Crystal; Space group; Case; Method; Remark; Result; lab value
BaFe2TiO6; R3; -; rigid-ion Morse (force field); -; softest optical mode frequency at q = 0 (negative if unstable) 117.9 cm-1; -
AlBP2; R3m, rhombohedral; -; GGA-PBE; -; softest optical mode frequency at q = 0 (negative if unstable) 137.7 cm-1; -
Al2MoTi; Pmmm, orthorhombic; -; GGA-PBEsol; -; softest optical mode frequency at q = 0 (negative if unstable) 36.48 cm-1; -
GeSi3Sn; R3m, rhombohedral; -; MACE-MPA-0 (machine-learned potential); -; softest optical mode frequency at q = 0 (negative if unstable) 45.90 cm-1; -
Pt4Y3; R-3, rhombohedral; -; PET-OMat-S (machine-learned potential); -; softest optical mode frequency at q = 0 (negative if unstable) 41.32 cm-1; -
2H beta-GaSe; -; biaxial ε∥ = +0.8%, (0001) plane; PBE+D3(BJ); -; softest optical mode frequency at q = 0 (negative if unstable) 18.24 cm-1; -
CdZnHg2Te4; P-42m; +1% uniaxial strain along [001]; Stillinger-Weber (force field); -; softest optical mode frequency at q = 0 (negative if unstable) 56.12 cm-1; -
Cr2Tl; I4/mmm; -; GGA-PBEsol; -; softest optical mode frequency at q = 0 (negative if unstable) 126.1 cm-1; -
MoTaW2; Pmmm, orthorhombic; -; PET-MAD-S 1.6 (machine-learned potential); -; softest optical mode frequency at q = 0 (negative if unstable) 121.0 cm-1; -
galena (PbS); Fm-3m; +2.4% uniaxial strain along [001]; r²SCAN; -; softest optical mode frequency at q = 0 (negative if unstable) -43.91 cm-1; -
Al3Cu; P4/mmm, tetragonal; -; PET-OMat-S (machine-learned potential); -; softest optical mode frequency at q = 0 (negative if unstable) 90.09 cm-1; -
GaLaPtZn; R3m, rhombohedral; -; PET-OMAD-S (machine-learned potential); -; softest optical mode frequency at q = 0 (negative if unstable) 94.61 cm-1; -
defect chalcopyrite ZnGa2Se4; I-4; +3% biaxial strain in the (001) plane, other dimensions held; GGA-PBE; -; softest optical mode frequency at q = 0 (negative if unstable) 77.24 cm-1; -
TeZn; P6_422, hexagonal; biaxial ε∥ = +2.25%, (0001) plane; MACE-MPA-0 (machine-learned potential); -; softest optical mode frequency at q = 0 (negative if unstable) 43.93 cm-1; -
OSn; -; freestanding sheet, biaxial in-plane strain ε = +1%; SevenNet-0 (machine-learned potential); -; softest optical mode frequency at q = 0 (negative if unstable) 96.55 cm-1; -
CoLiOSe; R3m, rhombohedral; -; GGA-PBEsol; -; softest optical mode frequency at q = 0 (negative if unstable) 180.8 cm-1; -
CdS2Zn; P-4m2, tetragonal; -; PBE+D3; -; softest optical mode frequency at q = 0 (negative if unstable) 69.82 cm-1; -
AlGaIn2O6; R3, rhombohedral; -; MACE-MPA-0 (machine-learned potential); -; softest optical mode frequency at q = 0 (negative if unstable) 131.3 cm-1; -
Ag3CuNi2Sn2; P-4m2, tetragonal; -; SevenNet-l3i5 (machine-learned potential); doubtful: it relaxed to a cell whose proportions differ from the given one's by over 8%; softest optical mode frequency at q = 0 (negative if unstable) 73.62 cm-1; -
cuprite-type Ag2O; -; biaxial ε∥ = +1.6%, (110) plane; GGA-PBEsol; -; softest optical mode frequency at q = 0 (negative if unstable) 40.76 cm-1; -
purple plague (Al2Au); Fm-3m; -; GGA-PBEsol; -; softest optical mode frequency at q = 0 (negative if unstable) 230.3 cm-1; -
cubic diamond (C); -; -1% [110] uniaxial strain; r2SCAN+D3(BJ); -; "softest optical mode frequency at q = 0 (negative if unstable) 1330 cm-1; average high-frequency dielectric constant 5.756; isotropically averaged refractive index n(λ → ∞) 2.399"; "unstrained C (Fd-3m): electronic permittivity = 5.7; unstrained C (diamond, Fd-3m): refractive index = 2.4 (visible)"
Si7Sn; P-43m, cubic; +1.5% [110] uniaxial strain, lateral dimensions fixed; GGA-PBEsol; -; softest optical mode frequency at q = 0 (negative if unstable) 92.58 cm-1; -
Ga3InSSe3; P3m1, trigonal; -; r2SCAN+rVV10; -; softest optical mode frequency at q = 0 (negative if unstable) 19.03 cm-1; -
O6Sr2TiZr; P4mm, tetragonal; -; GGA-PBEsol; -; "softest optical mode frequency at q = 0 (negative if unstable) -113.8 cm-1; average high-frequency dielectric constant 5.169; isotropically averaged refractive index n(λ → ∞) 2.273; birefringence Δn (ne − no) -0.066"; -
chalcopyrite AgGaS2; I-42d, tetragonal; biaxial ε∥ = +3%, (001) plane; GGA-PBE; -; softest optical mode frequency at q = 0 (negative if unstable) 34.62 cm-1; -
Hf3O8Ti; I-42m, tetragonal; -; GGA-PBE; -; "softest optical mode frequency at q = 0 (negative if unstable) 52.33 cm-1; average high-frequency dielectric constant 5.363; isotropically averaged refractive index n(λ → ∞) 2.316; birefringence Δn (ne − no) -0.147"; -
AsCo2SbZr2; R3m, rhombohedral; -; PET-OMat-S (machine-learned potential); -; softest optical mode frequency at q = 0 (negative if unstable) 127.0 cm-1; -
ScV2N2I; P-6m2; -; PET-OMat-S (machine-learned potential); -; softest optical mode frequency at q = 0 (negative if unstable) 49.00 cm-1; -
AlCuRh; Pmmm, orthorhombic; -; SevenNet-0 (machine-learned potential); -; softest optical mode frequency at q = 0 (negative if unstable) 38.49 cm-1; -
Cd4MgSe5; I-4m2, tetragonal; -; PET-MAD-S 1.6 (machine-learned potential); -; softest optical mode frequency at q = 0 (negative if unstable) 35.73 cm-1; -
BiGa2N3; P3m1, trigonal; -; LDA; -; softest optical mode frequency at q = 0 (negative if unstable) -47.53 cm-1; -